formula, symmetry, system, functional, remark, result, lab value
ScInPbCl₆, No. 149, -, r²SCAN, -, harmonic mean of the directional hole effective masses 1.679 mₑ; Voigt–Reuss–Hill shear modulus 4.56 GPa; isotropic Young's modulus in the Voigt–Reuss–Hill (VRH) scheme 12.59 GPa; elastic stiffness coefficient c11 33.51 GPa; elastic stiffness coefficient c12 25.95 GPa, -
C₂₈H₁₈N₂O₂, No. 14, at 3 GPa, r2SCAN+D3(BJ), -, a 20.85 Å; b-axis lattice constant 6.327 Å; lattice parameter c 6.090 Å; density 1.713 g/cm^3; mean nearest-neighbor separation 1.146 Å; shortest center-to-vertex distance in the H coordination polyhedron 1.013 Å, "C28H18N2O2 (P21/c): a = 21.28, b = 7.011, c = 6.54 Å (single crystal, 271 K, single-crystal X-ray diffraction, on the paper's own axes)"
CsMg₃ZnPAs₂, No. 25, -1.5% biaxial strain in the (010) plane, HSE06, -, strong optical absorption onset E_onset at 10 μm⁻¹ 2.987 eV; reflectivity at 589 nm 25.56 %; refractive index n (λ = 589 nm) 3.042; extinction coefficient k at 589 nm 0.090; refractive index n (λ = 193 nm) 1.348; extinction coefficient k at 193 nm 2.240, -
MnPt₅Zn₄, No. 123, -, MACE-MPA-0 (machine-learned potential), -, formation energy per atom -0.54 eV/atom, -
MgPd₃, No. 59, at 12 GPa, WC, -, mean density of states in a window of roughly ±0.2 eV centred on EF 0.672 states/eV per atom, -
Nb₂Ir₃Co₃, No. 187, -, r²SCAN, -, atomic volume 13.8 Å^3/atom, -
Tl₂GeClBr₃, No. 71, -, LDA, doubtful, extinction coefficient k at 589 nm 0.357; refractive index n (λ = 193 nm) 1.054, -
Sc₃GaN₂, No. 194, -, PBEsol, -, mean density of states in a window of roughly ±0.4 eV centred on EF 0.335 states/eV per atom, -
Rb2CaBr2I2, I4/mmm, on the lattice of Rb2CaCl2I2, PBEsol, -, calculated minimum vertical band gap 4.075 eV, -
VMnAl₂, No. 123, -, HISS, -, net spin moment 0.99 μ_B/atom, -
Ti₆In₆P₂N, No. 12, -, SG4, -, mean density of states in a window of roughly ±0.4 eV centred on EF 0.605 states/eV per atom, -
Ge₃NbO₈, No. 65, -, LDA, -, atomic volume 9.2 Å^3/atom, -
PbSnO3, R-3, +1.5% uniaxial strain along [1-100], SevenNet-l3i5 (machine-learned potential), -, atomic volume 17.2 Å^3/atom, unstrained PbSnO3 (Fd-3m): volume = 15.39 Å³/atom (diffraction)
SiH₄, No. 217, -0.8% biaxial strain in the (111) plane, r2SCAN+rVV10, -, calculated minimum vertical band gap 7.272 eV, -
ZnTa₄In₅, No. 123, -, rev-vdW-DF2, doubtful: it includes the strain energy of another functional's geometry, formation energy per atom 0.25 eV/atom, -
TiGaF₆, No. 148, -, PBEsol, -, bulk modulus B0 28 GPa, -
SeOH₂, No. 29, at 6 GPa, RS-DDH, -, calculated bandgap energy 3.23 eV, -
Mn₃As, No. 182, -, PBEsol, not the ground state, calculated bandgap energy 0.00 eV, -
LaCoIr, No. 74, at 20 GPa, BLYP, -, lowest Γ-point phonon frequency excluding acoustic modes (imaginary reported as negative) 65.10 cm-1, -
Ba2MoWO6, Fm-3m, -, PBEsol+DMFT, -, calculated bandgap energy 0.00 eV, -
Rb₂I₃BrF₂, No. 107, -, PBEsol, without LO-TO splitting, maximum zone-center phonon frequency (no LO-TO splitting) 299 cm-1, -
V5AgC2, Immm, -, HSE06, -, atomic volume 11.6 Å^3/atom, -
Zr2InN, P63/mmc, -0.5% uniaxial strain along [0001], HSE06, -, atomic volume 17.3 Å^3/atom, -
La₂ScTe, No. 67, -, HSE06, -, mean density of states in a window of roughly ±0.4 eV centred on EF 0.885 states/eV per atom, -
Ba5As2OTe, P4/mmm, -, HSE06, -, formation energy per atom -1.70 eV/atom, -
VFeCoRh, No. 47, -, PBEsol, -, formation energy per atom -0.23 eV/atom, -
ScNbInC, No. 164, -, PBEsol, -, lowest Γ-point phonon frequency excluding acoustic modes (imaginary reported as negative) 62.95 cm-1, -
V₂Re₂C₃, No. 12, -, PET-OMat-S (machine-learned potential), -, lowest Γ-point phonon frequency excluding acoustic modes (imaginary reported as negative) 35.18 cm-1, -
NbTi2SSe5, P3m1, -, r2SCAN+rVV10, -, atomic volume 21.6 Å^3/atom, -
TiTa₂Mo, No. 131, -, PET-MAD-S 1.6 (machine-learned potential), -, bulk modulus B0 145 GPa, -
CdIn₄Se₇, No. 15, -, PBEsol, -, atomic volume 29.8 Å^3/atom, -
chalcostibite CuSbS₂, No. 62, -1.2% uniaxial strain along [010], PBEsol, -, atomic volume 19.9 Å^3/atom, unstrained CuSbS2 (Pnma): volume = 20.70 Å³/atom (diffraction)